DFT (r2SCAN) run on Li₃N (space group P6/mmm), neutral vacant lithium site (2-fold site), calculated in a cell of 32 atoms (remark: doubtful) finished: net μ_spin per cell = 1 Bohr magnetons
HSE06@PBE run on Ga₂SeS (space group P3m1), sheet, 1 ML (remark: doubtful) finished: ionisation energy = 6.68 eV
vdW-DF-C09 run on HfZr₂TiO₈ (space group Pm), silicon-on-titanium substitution, 1/4 substitution finished: calculated largest gap near EF = 2.227 eV, calculated energy gap between occupied and unoccupied states = 2.227 eV
PBE+D3(BJ) run on ZnPbNP (space group P3m1), (11-20) surface, 3.8 Å film finished: calculated E_gap = 0.61 eV
DFT (PBE) run on CsCl-type RuSi (space group Pm3̄m), (110) surface, 12.5 Å thick finished: electron work function = 4.91 eV
r²SCAN+D4 run on InGaSe₂ (space group R3m), sheet, 3-layer-thick film (remark: doubtful) finished: ionisation energy = 5.94 eV
PBE+D3(BJ) run on Zn₃SSe₂ (space group Cmc2₁), (100) surface, 17.6 Å thick finished: calculated E_gap = 2.01 eV
HSE06@PBE run on CaHF (space group F4̄3m), (110) surface, 7.7 Å thick finished: calculated E_gap = 4.99 eV
DFT (r2SCAN) run on Cd₃Hg₂SeTe₄ (space group I4̄m2) (remark: doubtful: it includes the strain energy of another functional's geometry) finished: formation energy from the elements = -0.44 eV atom⁻¹
DFT (PBE) run on rutile-type OsO₂ finished: volume per atom = 10.8 Å³/atom [observed: volume = 10.75 Å³/atom (diffraction)]
hybrid DFT (HSE06) run on Mg₃ZnO₄ (space group P4̄2m), ε_biaxial = -1%, strain plane (001) finished: calculated largest gap near EF = 4.292 eV, calculated energy gap between occupied and unoccupied states = 4.292 eV
DFT (PBE) run on sodalite-type MgO finished: formation energy from the elements = -2.60 eV atom⁻¹ [observed: MgO (periclase, Fm-3m): formation enthalpy = -601.7 kJ/mol (298 K, coarse crystals)]